First-principles data

According to rev-vdW-DF2, hexagonal boron nitride has a lattice constant a of 2.512 Å, a lattice constant c of 6.585 Å, a density of 2.291 g/cm³, a mean distance to the nearest neighbour of 1.450 Å, a shortest distance from B to its first shell of neighbours of 1.450 Å and a longest distance from B to its first shell of neighbours of 1.450 Å. Experimentally, it has a = 2.504, c = 6.674 Å (hexagonal, graphite-like) and a density of 2.279 g/cm³ (hexagonal, h-BN, X-ray density). According to DFT (PBE), Fe2HgZn4 (space group No. 10) has a lattice constant a of 8.968 Å, a lattice constant b of 2.672 Å, a lattice constant c of 8.986 Å and a β of the conventional cell of 90.40 °. According to DFT (PBEsol), zinc-blende indium(III) antimonide (uniaxial strain ε = +1.6% along [111]) has a lattice constant a of 6.542 Å, a density of 5.615 g/cm³, a mean distance to the nearest neighbour of 2.829 Å, a shortest distance from In to its first shell of neighbours of 2.829 Å, a longest distance from In to its first shell of neighbours of 2.845 Å and a mean transverse strain of -0.373 %. Experimentally, unstrained InSb (F-43m) has a = 6.479 Å (298 K) and a density of 5.77 g/cm³ (300 K). According to DFT (PBEsol), rhombohedral Sb (space group R-3m) (+2.25% biaxial strain in the (11-20) plane) has a lattice constant a of 4.372 Å, a lattice constant c of 11.28 Å, a density of 6.620 g/cm³, a mean distance to the nearest neighbour of 2.918 Å, a shortest distance from Sb to its first shell of neighbours of 2.918 Å and a longest distance from Sb to its first shell of neighbours of 3.406 Å. Experiment gives unstrained Sb (R-3m) a density of 6691 kg/m³ (293 K). Experiment gives unstrained Sb (α, R-3m) a = 4.308, c = 11.274 Å (298 K, average of several determinations, X-ray diffraction). At the DFT (PBEsol) level, K2TaNbO6 (space group No. 123) (P = 2 GPa) shows a lattice constant a of 3.975 Å, a lattice constant c of 7.950 Å, a density of 5.923 g/cm³, a mean distance to the nearest neighbour of 2.150 Å, a shortest distance from K to its first shell of neighbours of 2.804 Å and a longest distance from K to its first shell of neighbours of 2.818 Å. According to DFT (PBE), Dy6NiSi2Se14 (space group P3) has a lattice constant a of 10.22 Å and a lattice constant c of 6.064 Å. At the DFT (PBE) level, CsAgF3 perovskite (uniaxial strain ε = +1.5% along [110]) shows a lattice constant a of 6.513 Å, a lattice constant c of 8.913 Å, a density of 5.238 g/cm³, a mean distance to the nearest neighbour of 2.316 Å, a shortest distance from Ag to its first shell of neighbours of 2.096 Å and a longest distance from Ag to its first shell of neighbours of 2.347 Å. In the lab, unstrained CsAgF3 (I4/mcm) shows a = 6.489, c = 8.52 Å (diffraction). At the DFT (PBE) level, Hf3FeNi6 (space group No. 2) shows a lattice constant a of 6.518 Å, a lattice constant b of 6.579 Å and a lattice constant c of 7.575 Å. At the DFT (PBEsol) level, NdZn2Si2 (space group I4/mmm) (at 4 GPa) shows a lattice constant a of 4.006 Å, a lattice constant c of 10.33 Å, a density of 6.635 g/cm³, a mean distance to the nearest neighbour of 2.522 Å, a shortest distance from Zn to its first shell of neighbours of 2.457 Å and a longest distance from Zn to its first shell of neighbours of 2.457 Å. At the DFT (PBEsol) level, monoclinic KO3Cl shows a lattice constant a of 4.626 Å, a lattice constant b of 5.597 Å, a lattice constant c of 7.047 Å, a density of 2.360 g/cm³, a mean distance to the nearest neighbour of 1.757 Å and a β of the conventional cell of 109.0 °. In experiments on it, a = 4.657, b = 5.591, c = 7.099 Å (single crystal, single-crystal X-ray diffraction, on the paper's own axes) and the density is 2.32 g/cm³ (monoclinic, specific gravity). According to r2SCAN meta-GGA, Pt2Al3 (space group No. 164) has a lattice constant a of 4.210 Å, a lattice constant c of 5.185 Å, a density of 9.828 g/cm³ and a mean distance to the nearest neighbour of 2.510 Å. Experimentally, it has a = 4.207, c = 5.173 Å (Ni2Al3 type, powder XRD with LaB6 standard). Experimentally, Pt2Al3 (phase not stated) has a density of 9.862 g/cm³ (phase stable below 1794 K, X-ray). According to r2SCAN meta-GGA, Ti3Al (space group P63/mmc) (+1% uniaxial strain along [0001]) has a lattice constant a of 5.737 Å, a lattice constant c of 4.672 Å, a density of 4.255 g/cm³, a mean distance to the nearest neighbour of 2.815 Å, a shortest distance from Ti to its first shell of neighbours of 2.806 Å and a longest distance from Ti to its first shell of neighbours of 2.931 Å. In experiments on unstrained Ti3Al (DO19, P63/mmc), a = 5.77, c = 4.64 Å. In experiments on unstrained Ti3Al (α2, D0_19, P63/mmc), the density is 4.183 g/cm³. At the r2SCAN meta-GGA level, potassium tetrafluorobromate(III) (KBrF4) (space group No. 140) shows a lattice constant a of 6.142 Å, a density of 3.105 g/cm³ and a mean distance to the nearest neighbour of 2.050 Å. Experimentally, KBrF4 (I4/mcm) has a = 6.174, c = 11.103 Å (diffraction). At the DFT (PBE) level, SnGe6SeTe6 (space group No. 8) shows a lattice constant a of 7.694 Å, a lattice constant b of 4.235 Å, a lattice constant c of 24.49 Å, a density of 5.876 g/cm³, a mean distance to the nearest neighbour of 2.821 Å and a β of the conventional cell of 97.81 °. According to DFT (PBE), AuIn4 (space group No. 68) (-0.75% (001) biaxial strain) has a lattice constant a of 6.379 Å, a lattice constant b of 12.29 Å, a lattice constant c of 6.586 Å, a density of 8.439 g/cm³, a mean distance to the nearest neighbour of 2.896 Å and a shortest distance from Au to its first shell of neighbours of 2.896 Å. According to PBE+D3(BJ), TaMoS2Se2 (space group P3m1) (-4.5% biaxial strain in the (0001) plane) has a lattice constant a of 3.142 Å, a lattice constant c of 12.52 Å, a density of 7.742 g/cm³, a mean distance to the nearest neighbour of 2.448 Å, a shortest distance from Se to its first shell of neighbours of 2.514 Å and a longest distance from Se to its first shell of neighbours of 2.561 Å. At the DFT (PBEsol) level, TlGaPAs (space group No. 25) (uniaxial strain ε = +2% along [001]) shows a lattice constant a of 4.054 Å, a lattice constant b of 4.095 Å, a lattice constant c of 6.002 Å, a density of 6.332 g/cm³, a mean distance to the nearest neighbour of 2.471 Å and a shortest distance from Ga to its first shell of neighbours of 2.408 Å. According to r2SCAN+D3(BJ), NbW3S8 (space group No. 25) (+2.4% (010) biaxial strain) has a lattice constant a of 3.288 Å, a lattice constant b of 12.16 Å, a lattice constant c of 5.700 Å, a density of 6.564 g/cm³, a mean distance to the nearest neighbour of 2.427 Å and a shortest distance from S to its first shell of neighbours of 2.410 Å. According to DFT (PBE), RuNi (space group No. 166) has a lattice constant a of 2.619 Å, a lattice constant c of 12.62 Å, a density of 10.61 g/cm³, a mean distance to the nearest neighbour of 2.591 Å, a shortest distance from Ru to its first shell of neighbours of 2.591 Å and a longest distance from Ru to its first shell of neighbours of 2.619 Å. At the r2SCAN meta-GGA level, Ba2PbSnO6 (space group No. 123) (+0.5% (001) biaxial strain) shows a lattice constant a of 4.236 Å, a lattice constant c of 8.421 Å, a density of 7.655 g/cm³, a mean distance to the nearest neighbour of 2.259 Å, a shortest distance from Pb to its first shell of neighbours of 2.118 Å and a longest distance from Pb to its first shell of neighbours of 2.178 Å. At the DFT (PBEsol) level, inverse trirutile Cr2WO6 (without spin polarization) shows a lattice constant a of 4.625 Å, a lattice constant c of 8.125 Å, a density of 7.333 g/cm³ and a mean distance to the nearest neighbour of 1.892 Å. When Cr2WO6 (P42/mnm) is measured, a = 4.571, c = 8.853 Å (diffraction) and the density is 6680 kg/m³, or 6.68 g/cm³. At the DFT (PBE) level, GeSiC2 (space group R3m) shows a lattice constant a of 3.181 Å, a lattice constant c of 16.30 Å, a density of 4.353 g/cm³ and a mean distance to the nearest neighbour of 1.778 Å. At the DFT (PBEsol) level, Ga2AlSb3 (space group I-4m2) (-1% biaxial strain in the (001) plane) shows a lattice constant a of 4.300 Å, a lattice constant c of 18.51 Å, a density of 5.161 g/cm³, a mean distance to the nearest neighbour of 2.643 Å, a shortest distance from Ga to its first shell of neighbours of 2.639 Å and a longest distance from Ga to its first shell of neighbours of 2.642 Å. At the r2SCAN meta-GGA level, Si2GeC (space group No. 1) shows a lattice constant a of 6.033 Å, a lattice constant b of 6.052 Å, a lattice constant c of 6.056 Å, a density of 3.883 g/cm³, a mean distance to the nearest neighbour of 2.025 Å and a shortest distance from C to its first shell of neighbours of 1.874 Å.